DFT results

## PtK2Br4 (space group P4/mmm), (001) plane strained biaxially by +2.4%
r2SCAN results
atomic volume: 35 Å3/atom

## Sn4Cu3Au4Pd (space group C2/m)
PET-OMAD-S (machine-learned potential) results
atomic volume: 18 Å3/atom

## NiMnInAl (space group P4/mmm), (001) plane strained biaxially by +2%
LDA results
atomic volume: 14 Å3/atom

## CuSbSeTe (space group P3m1)
PBE results
atomic volume: 26 Å3/atom

## Cu3Au-type Cu3Pt
PET-MAD-S 1.6 (machine-learned potential) results
atomic volume: 13 Å3/atom

## NbMoSSe3 (space group P3m1)
PBE+D3(BJ) results
atomic volume: 20 Å3/atom

## MgSiAs2 (space group Pna21)
PBEsol results
atomic volume: 23 Å3/atom

## ordered HgS0.5Se0.5 (space group P3m1)
PET-OMAD-S (machine-learned potential) results
atomic volume: 27 Å3/atom

## cubic perovskite TiPbO3
PBEsol results
atomic volume: 12 Å3/atom
experiment: TiPbO3 (P4mm): volume 12.63 Å³/atom (diffraction)

## CuSnPF (space group P4/mmm)
CHGNet 0.3.0 (machine-learned potential) results
atomic volume: 18 Å3/atom

## TiS (space group P-6m2), -1% uniaxial strain along [0001]
PBE results
atomic volume: 15 Å3/atom
experiment: unstrained TiS (R-3m): volume 14.86 Å³/atom (diffraction)

## hexagonal close-packed Nb
LDA results
atomic volume: 18 Å3/atom
experiment: Nb (Im-3m): volume 17.98 Å³/atom (diffraction)

## Al3PAs2 (space group P3m1)
MACE-MPA-0 (machine-learned potential) results
atomic volume: 22 Å3/atom

## ordered Ga0.25Al0.75Sb (space group P-4m2)
LDA results
atomic volume: 29 Å3/atom

## ZrNbN2 (space group P4/mmm)
PBEsol results
atomic volume: 11 Å3/atom

## ZrSiO4 (space group Cmmm), pressurized to 3 GPa
PET-OMAD-S (machine-learned potential) results
atomic volume: 10 Å3/atom
experiment: ZrSiO4 (I41/amd) at ambient pressure: volume 10.97 Å³/atom (diffraction)